First-principles data

ZnCdS2 in Pmc2_1 / r²SCAN / κl,avg (300 K): 11.78 W/m·K / orientation-averaged phonon thermal conductivity at 300 K for isotopically pure material: 12.44 W/m·K
Cd2Hg3Zn3Te8 in P3m1 / PET-MAD-S 1.6 (machine-learned potential) / κl,avg (300 K): 1.603 W/m·K / κph(300 K) perpendicular to the c axis: 1.768 W/m·K / κL along the c axis at 300 K: 1.276 W/m·K / orientation-averaged phonon thermal conductivity at 300 K for isotopically pure material: 1.623 W/m·K
SrPbCl4 in R-3m, superlattice, 2/2 stacking / GGA-PBEsol / κl,avg (300 K): 0.914 W/m·K / κph(300 K) perpendicular to the c axis: 0.961 W/m·K / κL along the c axis at 300 K: 0.820 W/m·K / orientation-averaged phonon thermal conductivity at 300 K for isotopically pure material: 0.916 W/m·K
silicon disulfide in Pna2_1 / PET-OMat-S+D3(BJ) (machine-learned potential) / κl,avg (300 K): 6.539 W/m·K / orientation-averaged phonon thermal conductivity at 300 K for isotopically pure material: 6.606 W/m·K
2H-SiC in P63mc, -0.8% uniaxial strain along [1-100] / PET-OMat-S (machine-learned potential) / κl,avg (300 K): 442.1 W/m·K / κph(300 K) perpendicular to the c axis: 477.9 W/m·K / κL along the c axis at 300 K: 370.6 W/m·K / orientation-averaged phonon thermal conductivity at 300 K for isotopically pure material: 495.5 W/m·K; vs measured: SiC (6H, P63mc): thermal conductivity = 4.9 W/(cm K), or 490 W/(m K) (293 K, doping 1e17 cm-3), thermal conductivity = 4.9 W/(cm K) (single crystal, in the basal plane, 300 K, n-type, N impurity 1e17 per cm3, longitudinal heat flow); unstrained SiC (4H, P63mc): thermal conductivity = 345 W/(m K) (single crystal, along c, 300 K, semi-insulating)
sodium diselenide in P6_3/mmc / r²SCAN / κl,avg (300 K): 1.254 W/m·K / κph(300 K) perpendicular to the c axis: 1.377 W/m·K / κL along the c axis at 300 K: 1.008 W/m·K / orientation-averaged phonon thermal conductivity at 300 K for isotopically pure material: 1.264 W/m·K
GeSi4 in C2/m / PET-OMat-S (machine-learned potential) / κl,avg (300 K): 51.13 W/m·K / orientation-averaged phonon thermal conductivity at 300 K for isotopically pure material: 56.49 W/m·K; vs measured: Si0.8Ge0.2 (alloy, Fd-3m): thermal conductivity = 9 W/(m K) (298 K, bulk alloy, approximate)
chalcostibite-type copper antimony diselenide / GGA-PBEsol (remark: doubtful) / κl,avg (300 K): 1.440 W/m·K / orientation-averaged phonon thermal conductivity at 300 K for isotopically pure material: 1.444 W/m·K; vs measured: thermal conductivity = 1.49 W/(m K) (300 K)
K2NiF4-type rubidium tetrafluorozincate / PET-MAD-S 1.6 (machine-learned potential) / κl,avg (300 K): 2.090 W/m·K / κph(300 K) perpendicular to the c axis: 2.403 W/m·K / κL along the c axis at 300 K: 1.462 W/m·K / orientation-averaged phonon thermal conductivity at 300 K for isotopically pure material: 2.094 W/m·K
CuAu-I GaAlAs2 / PET-MAD-S 1.6 (machine-learned potential) / κl,avg (300 K): 40.14 W/m·K / κph(300 K) perpendicular to the c axis: 41.71 W/m·K / κL along the c axis at 300 K: 37.00 W/m·K / orientation-averaged phonon thermal conductivity at 300 K for isotopically pure material: 40.88 W/m·K; vs measured: Al0.5Ga0.5As (alloy, F-43m): thermal conductivity = 11 W/(m K) (alloy)
B3P2Sb in P3m1, -0.5% biaxial strain in the (0001) plane / PET-OMat-S (machine-learned potential) / κl,avg (300 K): 118.8 W/m·K / κph(300 K) perpendicular to the c axis: 146.9 W/m·K / κL along the c axis at 300 K: 62.78 W/m·K / orientation-averaged phonon thermal conductivity at 300 K for isotopically pure material: 133.9 W/m·K
InAl3Sb4 in Pmm2 / PET-OMAD-S+D3(BJ) (machine-learned potential) / κl,avg (300 K): 12.15 W/m·K / orientation-averaged phonon thermal conductivity at 300 K for isotopically pure material: 12.23 W/m·K